Calculated properties

According to GFN1-xTB (tight binding), zinc blende indium nitride (biaxially strained by -2.4% in the (001) plane, cell otherwise fixed) has a lowest zone-center optical phonon frequency (negative if imaginary) of 448.2 cm-1.
At the PBE+D3 level, ordered AlSe$_{0.625}$S$_{0.375}$ [P3m1] (remark: doubtful: it includes the strain energy of another functional's geometry) shows an E$_{form}$ of -0.82 eV/atom.
At the MACE-MPA-0 (machine-learned potential) level, TaNb2MoCo8 [P-4m2] shows a stiffness matrix element C44 of 82.07 GPa, a Voigt-Reuss-Hill Poisson ratio ν$_{VRH}$ of 0.349, a v$_L$ (polycrystal) of 5.713 km s⁻¹, a transverse acoustic velocity v$_T$ in polycrystalline form of 2.751 km s⁻¹ and an elastic-constant Debye temperature T$_D$ of 395.6 K.
At the GGA-PBEsol level, Fe$_2$RhCo [Cmmm] (+1% (100) biaxial strain) shows a total magnetic moment per atom of 2.09 μB per atom.
According to PET-OMAD-S (machine-learned potential), wurtzite Si$_{0.5}$Ge$_{0.5}$ [P6$_3$mc] has a relative energy E$_{rel}$ (reference: I$\bar{4}$m2 structure) of -200.8 meV/atom.
According to r²SCAN, V$_2$CO [R$\bar{3}$m] (at 1.5 gigapascals) has a DOS at E$_F$ of 0.477 states/eV per atom and a mean Fermi velocity ⟨v$_F$⟩ of 4.402 10⁵ m/s.
At the GGA-PBE level, ZrTiCr$_2$Fe$_2$ [Amm2] (biaxially strained by -3% in the (010) plane, cell otherwise fixed) shows a DOS within ~0.4 eV of E$_F$ of 1.076 states/eV per atom, a spin polarization ratio near the Fermi energy of -2.04 %, a maximum local spin moment of 0.869 Bohr magnetons, a total energy per atom referenced to zero strain of 32.79 meV/atom and an average in-plane stress (tensile positive) of -13.41 GPa.
At the rVV10 level, AlBNSb [P$\bar{6}$m2] (remark: doubtful: it relaxed to a cell whose proportions differ from the given one's by over 8%) shows a stiffness matrix element C44 of 9.18 GPa and a Voigt-Reuss-Hill Poisson ratio ν$_{VRH}$ of 0.254.
At the GGA-PBE level, VTaO$_4$ [Cmc2$_1$] shows a total magnetic moment per atom of 0.33 μB per atom.
At the GGA-PBE level, SrCeO3 [P3m1] (-4.5% biaxial strain in the (0001) plane) shows a static dielectric constant κ of 21.0.
According to MACE-MPA-0+D3(BJ) (machine-learned potential), Cu2GaAlS4 [I-4] has a volume per atom of 18.3 Å^3/atom.
According to Stillinger-Weber (force field), CdZnSSe [P3m1] (-0.75% (0001) biaxial strain) has a volume per atom of 23.4 Å^3/atom.
As measured, unstrained CdTe (F-43m) has a volume of 34.01 Å³/atom (diffraction). According to GGA-PBE, zinc blende cadmium telluride (-1.6% axial strain in the [001] direction) has a volume per atom of 35.7 Å^3/atom.
According to PET-MAD-S 1.6 (machine-learned potential), Hf$_2$ZrTiSi$_4$ [Pmm2] has a lowest zone-center optical phonon frequency (negative if imaginary) of 37.97 cm-1.
According to GGA-PBE, HfSi$_2$C$_3$ [P6$_3$mc] has a lowest zone-center optical phonon frequency (negative if imaginary) of -30.30 cm-1.
At the GGA-PBE level, InGaAlAs$_3$ [P3m1] shows a volume per atom of 25.7 Å^3/atom.
According to rVV10, AlBP$_2$ [C2/m] has a P-site bond distance averaged over the first neighbor shell of 2.016 Å.
At the HSE06@PBE level, ordered Sn$_{0.5}$Si$_{0.5}$O$_2$ [Pmn2$_1$] (-0.5% (001) biaxial strain) shows a calculated minimum direct energy gap of 3.607 eV.
In experiments on Si3N4 (cubic spinel, Fd-3m) at ambient pressure, the band gap is 4.8 eV (powder, soft X-ray absorption and emission spectroscopy). At the PBEsol0 level, β-silicon nitride (pressure: 4 GPa, input structure: P63/m) shows a calculated minimum direct energy gap of 6.716 eV.
According to PET-OMat-S (machine-learned potential), Zr$_5$HfN$_6$ [Pmmm] has a lowest zone-center optical phonon frequency (negative if imaginary) of 101.1 cm-1.
According to SevenNet-l3i5 (machine-learned potential), CsCl-type CoSi [Pm-3m] has a volume per atom of 10.8 Å^3/atom.
Measurements on SnO2 (P42/mnm) find a band gap of 3.6 eV (n-type). At the PBE0@PBE level, rutile tin dioxide [P4$_2$/mnm] shows a calculated minimum direct energy gap of 3.442 eV.
At the revPBE level, CdHg$_2$Te$_3$ [C2] (-1.5% axial strain in the [100] direction) shows a calculated electronic band gap of 0.86 eV.
At the r²SCAN+rVV10 level, Al$_7$Ge$_2$Si$_7$ [P3m1] (remark: doubtful: it includes the strain energy of another functional's geometry) shows an E$_{form}$ of 0.30 eV/atom.